| formula | space group | case | experimental value | theory | calculated band gap [eV] |
|---|---|---|---|---|---|
| β-GaSe | - | - | band gap 2.01 eV (295 K, photoluminescence peak) | PBE0 | 2.47 |
| ordered Cd0.2Mg0.8S0.8Se0.2 | I-4m2 | -3% biaxial strain in the (110) plane | - | optB86b-vdW | 2.51 |